{"formula": "rhombohedral LiOH", "sg": "R3m, No. 160", "case": "ε_[0001] = -1.5%, uniaxial", "xc": "SevenNet-l3i5 (machine-learned potential)", "volume [Å³/atom]": 8.1, "observed": "unstrained LiOH (P4/nmm): volume = 9.08 Å³/atom (diffraction)"}
{"formula": "rhombohedral magnesium zinc oxide Mg3ZnO4", "sg": "R3m, No. 160", "xc": "AM05", "computed band gap [eV]": 2.42}
{"formula": "trigonal titanium vanadium carbide Ti5VC4", "sg": "P-3m1, No. 164", "xc": "PBEsol", "lattice constant a [Å]": 3.024, "lattice constant c [Å]": 14.82, "density [g/cm³]": 4.789, "mean distance to the nearest neighbour [Å]": 2.062}
{"formula": "indium selenide InSe", "case": "2D sheet", "xc": "PBEsol", "mean in-plane Young's modulus of the sheet [N/m]": 24.43}